Q: What does r2SCAN give for Nb2PtNi3 in Pmm2?
A: The cell volume per atom is 13.7 Å3/atom.

Q: What does r2SCAN give for ordered Al0.75Ga0.25O in C2, No. 5 (under biaxial strain of -2% in the (001) plane)?
A: The cell volume per atom is 12.3 Å3/atom.

Task: estimate the r2SCAN result for lutetium tantalate (LuTaO4) in Cmc21, No. 36 (+1% [001] uniaxial strain).
Answer: cell volume per atom 13.1 Å3/atom
Measurements on unstrained LuTaO4 (P2/c) find a volume of 11.92 Å³/atom (diffraction).

Q: What does MACE-MPA-0 (machine-learned potential) give for Ti4Ni2Si3Ge in Amm2?
A: The cell volume per atom is 14.1 Å3/atom.